Q: What does SevenNet-0 (machine-learned potential) give for Ca2ZnCd3Ga2Al2 [C2] ([001], [010] shear strain component = +0.75%) (remark: without LO-TO splitting)?
A: The highest Γ-point phonon frequency is 242 cm-1.

Task: estimate the MACE-MPA-0 (machine-learned potential) result for MnReIr10 [C2/m].
Answer: S-wave velocity of the polycrystalline material 3.207 km/s and Debye temperature derived from elastic moduli 436.3 K

Task: estimate the optB88-vdW result for Ba4MgZn3Ge4 [I-42m].
Answer: volume 26.9 Å3/atom

Q: What does DFT (PBEsol) give for In2Ga2Al3P7 [R3m] (remark: doubtful)?
A: The electron band mass is 0.38 m_e.

Q: What does DFT (PBEsol) give for YLuCo4Ge4 [Cmmm]?
A: The density of states within about 0.4 eV of the Fermi energy is 0.678 states/eV per atom, the arithmetic mean of the Voigt and Reuss shear moduli is 77.42 GPa, the Young's modulus (Voigt–Reuss–Hill average) is 197.3 GPa, the highest Gamma-point phonon wavenumber of the calculated cell is 324.8 cm-1, the ΔE_mix vs. I4/mmm YCo2Ge2 and I4/mmm LuCo2Ge2 is 1.153 meV/atom and the isotropic Poisson ratio (VRH) is 0.274.

Task: estimate the hybrid DFT (HSE06) result for GaAlO3 [Pmn21].
Answer: cell length a 3.058 Å, lattice constant b 4.742 Å, length of lattice vector c 9.844 Å, mass density 3.367 g cm⁻³ and average nearest-neighbor distance 1.736 Å

Q: What does hybrid DFT (HSE06) give for Ag2GeS3 [Cc] ((010) plane strained biaxially by +1%, remaining dimensions unchanged)?
A: The calculated VBM–CBM gap is 1.53 eV.
Measurements on unstrained Ag2GeS3 (Cmc21) find a band gap of 2.04 eV (powder, UV-vis diffuse reflectance).

Q: What does DFT (PBEsol) give for Y2ZrRh3 [P-3m1]?
A: The lowest zone-center optical phonon frequency (negative if imaginary) is 79.92 cm-1, the phonon-limited in-plane resistivity ρab at room temperature is 20.31 micro-ohm cm, the phonon contribution to the c-axis resistivity at room temperature is 22.04 micro-ohm cm, the electron-phonon interaction constant lambda is 0.437 and the electron mean free path at room temperature is 6.825 nm.

Task: estimate the r²SCAN0+SOC result for Zn4SSe2Te [I-42m].
Answer: volume 23.2 Å3/atom

Q: What does hybrid DFT (HSE06) give for Li3ReO4 [I-42m] (under 10 GPa pressure)?
A: The change in cell volume is -13.15 %.

Task: estimate the hybrid DFT (HSE06) result for In3AlAsSb3 [Cm].
Answer: enthalpy of formation -0.26 eV atom⁻¹

Q: What does BLYP give for Ta2Mo2CN [Pm]?
A: The enthalpy of formation is -0.41 eV atom⁻¹.

Task: estimate the QSGW result for InAl3AsSb3 [Cm] (under 2 GPa pressure).
Answer: calculated VBM–CBM gap 1.38 eV

Task: estimate the hybrid DFT (HSE06) result for CaCo2Si2 [I4/mmm] (cell parameters taken from CaAg2Si2).
Answer: calculated VBM–CBM gap 0.00 eV

Q: What does AM05 give for TaZr3CN3 [Pmm2] (remark: doubtful: the k-mesh, or the interpolation on it, may be too coarse)?
A: The density of states within about 0.2 eV of the Fermi energy is 0.319 states/eV per atom.

Task: estimate the AM05+SOC result for Zn4LaCd [P4/mmm].
Answer: density of states within about 0.2 eV of the Fermi energy 0.436 states/eV per atom

Q: What does DFT (PBEsol) give for Rb2KCl3 [P-3m1]?
A: The electron band mass is 0.42 m_e.

Q: What does PET-OMAD-S+D3(BJ) (machine-learned potential) give for BaSeS [Cmcm]?
A: The enthalpy of formation is -1.49 eV atom⁻¹.

Q: What does OFR2 give for TiCu2Al [P2/m]?
A: The calculated VBM–CBM gap is 0.00 eV.

Q: What does SevenNet-0+D3(BJ) (machine-learned potential) give for HfSnGe2O8 [Cm]?
A: The volume is 12.3 Å3/atom.

Q: What does DFT (r2SCAN) give for BaRu2GeAs [I4mm]?
A: The electrical resistivity at 300 K is 26.2 micro-ohm cm.

Q: What does DFT (PBEsol) give for D03 Mg3Y (remark: doubtful: the k-mesh, or the interpolation on it, may be too coarse)?
A: The density of states within about 0.2 eV of the Fermi energy is 0.468 states/eV per atom and the avg. Fermi velocity vF is 6.318 10⁵ m/s.

Task: estimate the SevenNet-l3i5+D3(BJ) (machine-learned potential) result for Hf2TiS4Se2 [P3m1].
Answer: c44 16.09 GPa and isotropic Poisson ratio (VRH) 0.239

Task: estimate the PBE0+SOC result for YSc3GaN5 [R3m].
Answer: calculated direct band gap 2.995 eV